Simulation summary

Cs2Ni3Sn5 [R-3m], (0001) surface, no spin; DFT (PBE); E_vac − EF: 1.83 eV
α-zinc metaphosphate; a hybrid's calculation of manganese's light (HSE06 ΔSCF on r2SCAN+U's structure, scaled to measurement); Mn²⁺ photoluminescence (PL) energy: 1.99 eV
TbCu4In [No. 216]; DFT (r2SCAN); mean atomic volume: 15.4 Å³/atom
Pb2Sb2O7 [Ima2]; hybrid DFT (HSE06); computed lowest direct bandgap: 3.34 eV
ZrSnBr6 [No. 149]; r2SCAN+rVV10; formation enthalpy: -1.30 eV atom⁻¹
Sr3CuAl5 [No. 189]; DFT (r2SCAN); site magnetic moment (max.): 0.08 μB; saturation magnetization: 0.00 T; modulus of the electron spin polarization P(EF): 0.0 %; energy gain of the FM state over the most stable alternative spin configuration: -9 meV per magnetic atom
cubic perovskite caesium calcium fluoride (100), different surface termination; r2SCAN+rVV10; surface energy σ: 0.70 J m⁻²
2H delafossite AuAlO2; DFT (r2SCAN); mean atomic volume: 11.1 Å³/atom
ZrOs (B2) at Os richness 0.25; DFT (PBE); mean surface energy ⟨γ⟩: 1.72 J m⁻²; average work function: 3.20 eV
Ba4NTe2F [No. 99]; r2SCAN+rVV10; calculated density: 5.36 g/cm3; signed distance to the hull of all other phases (positive above): 56 meV per atom; cohesive energy (E_coh): 4.50 eV atom⁻¹
TiN: the TiN(001) surface with 1 Cl and 2 H added, and 1 N removed, structure 22668a; DFT (r2SCAN); total energy change from the initial state: -3.61 eV
Ho2CuAuPb2 [No. 156]; DFT (r2SCAN); calculated density: 11.97 g/cm3; electronic density of states at the Fermi level N(EF): 0.123 per eV per atom
Ba2Ca(O2)3 [Immm]; r2SCAN+rVV10; formation enthalpy: -2.12 eV atom⁻¹
Hg2CdZnS4 [R3m]; r2SCAN+rVV10; mean atomic volume: 23.8 Å³/atom
Ir on 2-plane AlP on GaP(110); our DFT code (r2SCAN); n-type Schottky barrier height: 1.45 eV
Ir(111) facet; our DFT code (PBE); energy of the most favorable exchange with the second layer: 0.00 eV; upward shift of OH from the scaling line: 0.05 eV; oxygen reduction overpotential: 1.11 V; electrode potential for dissolution: 1.16 V
CeRh3 [No. 221]; DFT (PBE); mean atomic volume: 16.7 Å³/atom [experiment: volume 16.28 Å³/atom (diffraction)]
CuScO2:Mg ([Mg] = 10^20.7 cm⁻³, growth temperature 1100 °C, anion share 0.75, Cu share 1); VASP (PBEsol with hybrid band edges) (remark: in holes, at the solubility limit); log10 of the doping limit in cm⁻³: 18.75
LaPrMg4 [No. 216]; DFT (r2SCAN); formation enthalpy: -0.14 eV atom⁻¹
KTl3O2F4 [No. 11]; DFT (PBE); mean atomic volume: 17.9 Å³/atom
calcium in a 700 nm thick film of Ga17In19N36 with a doping level of 1×10^18 cm^-3; VASP (HSE06 on PBE+U geometries); level position in the gap, Et − E_VBM: 0.5157 eV; base-10 logarithm of the SRH lifetime τ_SRH: -9.27 s; Voc: 1.13 V; log₁₀ Jd: -18.2 A/cm²
Gd2RuPd [Amm2]; DFT (r2SCAN); formation enthalpy: -0.49 eV atom⁻¹
LiB4O2N3 [No. 42]; r2SCAN+rVV10; mean atomic volume: 9.7 Å³/atom
perovskite caesium calcium hydride [No. 221]; the study of doping limits (r2SCAN, against HSE06's band edges); E_pin(p-type) − E_VBM: 2.33 eV; n-type Fermi-level limit below EC: -0.45 eV; max(n-type doping limit below CBM, p-type doping limit above VBM): 2.33 eV
SrPd2Si2 (112) [No. 139]; r2SCAN+rVV10; surface energy σ: 1.20 J m⁻²
CaB2C2 [No. 140]; hybrid DFT (HSE06); computed lowest direct bandgap: 1.68 eV
InP with 3×10¹³ cm⁻³ Mg at −0.165% strain; VASP (r2SCAN) (remark: the next with an even envelope); energy separation to the next level: 6.41 meV
Lu3Mg2Sb3O14 [No. 166]; DFT (r2SCAN); mean atomic volume: 11.8 Å³/atom
CaLa3AlSi5 [Amm2]; DFT (r2SCAN); mean atomic volume: 23.1 Å³/atom
B20 PdGa, hydrogen interstitial defect; DFT (r2SCAN); E_bind (single H interstitial): -0.69 eV; effective volume of one added hydrogen atom: 4.2 Å³; net cell magnetic moment change ΔM for one added H atom: 0.00 μB
CsRb3Nb4Cl24 [No. 3]; DFT (r2SCAN); net magnetization: 0.00 μB/atom
VNi2Pt7 [No. 6]; DFT (r2SCAN); mean atomic volume: 14.4 Å³/atom